{"compound": "GaScO3", "space_group": "C2/m", "method": "DFT (LDA)", "cell volume per atom [Å3/atom]": 10.7}
{"compound": "ordered In₀.₂₅Al₀.₇₅Sb", "space_group": "Pmm2, No. 25", "method": "hybrid DFT (HSE06)", "calculated minimum direct energy gap [eV]": 1.460}
{"compound": "Ag₂Cu₃NiSn₂", "space_group": "Pm, No. 6", "system": "+3% uniaxial deformation along [001]", "method": "DFT (PBEsol)", "maximum first-shell bond length around silver [Å]": 3.035, "⟨ε_⊥⟩ [%]": -1.177}
{"compound": "NiPS3", "space_group": "C2/m", "system": "+0.5% biaxial strain in the (001) plane", "method": "r2SCAN+rVV10", "maximum first-shell bond length around phosphorus [Å]": 2.159, "lattice strain Δd/d_0 of the (001) planes [%]": -0.189}
{"compound": "PtSSe₃Sn", "space_group": "P3m1, No. 156", "method": "optB88-vdW", "remark": "doubtful: it includes the strain energy of another functional's geometry", "enthalpy of formation [eV/atom]": -0.34}
{"compound": "NbS₂Te₂Zr", "system": "atomically thin sheet, +1.2% in-plane biaxial strain", "method": "MACE-MPA-0 (machine-learned potential)", "energy relative to the unstrained structure [meV atom⁻¹]": 2.188, "avg. in-plane σ_2D (tension > 0) [N/m]": 0.732}
{"compound": "2H-Si₀.₅Ge₀.₅", "method": "Tersoff (force field)", "relative energy vs. the Cm polymorph [meV atom⁻¹]": 0.76}
{"compound": "CuGaInO₄", "space_group": "R3m, No. 160", "system": "-2% uniaxial deformation along [0001]", "method": "PW91", "net spin moment [Bohr magnetons per atom]": 0.14}
{"compound": "CuSe", "space_group": "P4/nmm", "system": "+2.4% biaxial strain in the (001) plane", "method": "PBE+D3(BJ)", "lattice strain Δd/d_0 of the (001) planes [%]": -2.184}
{"compound": "crednerite CuMnO₂", "system": "+1.5% uniaxial deformation along [010]", "method": "SevenNet-l3i5 (machine-learned potential)", "energy relative to the unstrained structure [meV atom⁻¹]": 1.235, "uniaxial stress σ (positive in tension) [GPa]": 2.153}
{"compound": "KNbO3", "space_group": "Amm2", "method": "DFT (PBEsol)", "calculated minimum direct energy gap [eV]": 2.751}
{"compound": "CdZnS2", "space_group": "P3m1", "system": "-3% biaxial strain in the (0001) plane", "method": "DFT (PBE)", "remark": "without LO-TO splitting", "highest Γ-point phonon frequency [cm^-1]": 336}
{"compound": "HfSSe", "system": "atomically thin sheet", "method": "MS2", "m_h* (harmonic average over directions) [m0]": 0.220}
{"compound": "cubic O₃SrTi", "space_group": "Pm-3m, No. 221", "method": "DFT (PBE)", "⟨ε_∞⟩": 6.233, "measured": "electronic permittivity = 6.2 (from n squared)"}
{"compound": "ordered Sn₀.₅Si₀.₅O₂", "space_group": "P6₃, No. 173", "method": "DFT (PBEsol)", "m_h* (harmonic average over directions) [m0]": 3.017}
{"compound": "GeN₄SiSn", "space_group": "Cm, No. 8", "system": "biaxially strained by +1% in the (001) plane", "method": "DFT (PBEsol)", "lattice constant a [Å]": 10.30, "cell parameter along the b axis [Å]": 5.998, "c-axis length [Å]": 5.909, "crystallographic density D_x [g/cm³]": 6.153, "mean nearest-neighbour (NN) spacing [Å]": 1.913, "smallest first-neighbour distance of nitrogen [Å]": 1.777}
{"compound": "Co₃S₂Sn₂", "space_group": "R-3m, No. 166", "system": "ferromagnetically ordered", "method": "DFT (r2SCAN)", "density of states N(E) averaged over approximately E_F ± 0.4 eV [states/eV per atom]": 0.348, "spin polarization near the Fermi level [%]": 59.87, "maximum local spin moment [μB]": 0.426, "measured": "Co3S2Sn2 (rhombohedral shandite, R-3m): ordered moment = 0.33 μB (single crystal, for Co, 10 K, SQUID hysteresis loop)"}
{"compound": "ordered Ge₀.₂₅Si₀.₇₅O₂", "space_group": "C2, No. 5", "method": "DFT (PBE)", "lattice constant a [Å]": 7.185, "cell parameter along the b axis [Å]": 7.177, "c-axis length [Å]": 7.083, "crystallographic density D_x [g/cm³]": 2.591, "mean nearest-neighbour (NN) spacing [Å]": 1.650, "angle β between the conventional lattice vectors a and c [°]": 90.30}
{"compound": "Ag₃Br₂Cl", "space_group": "P-6m2, No. 187", "method": "HSE06@PBE", "calculated minimum direct energy gap [eV]": 2.179}
{"compound": "rutile GeO₂", "system": "biaxially strained by -2% in the (001) plane", "method": "DFT (PBEsol)", "lattice strain Δd/d_0 of the (001) planes [%]": 1.377}
{"compound": "ordered KTa₀.₅Nb₀.₅O₃", "space_group": "Pmm2, No. 25", "method": "DFT (PBE)", "enthalpy of formation [eV/atom]": -2.62}
{"compound": "Rh4PAs", "space_group": "R-3m", "method": "DFT (PBE)", "density of states N(E) averaged over approximately E_F ± 0.2 eV [states/eV per atom]": 0.336}
{"compound": "ordered GeBi₂Se₁.₅Te₂.₅", "space_group": "R3m, No. 160", "method": "HSEsol", "remark": "doubtful: the step to a band edge, which was taken from another method's bands, may not hold here", "calculated band gap [eV]": 0.22}
{"compound": "ordered RbCl₀.₅I₀.₅", "space_group": "R-3m, No. 166", "method": "DFT (r2SCAN)", "cell volume per atom [Å3/atom]": 42.8}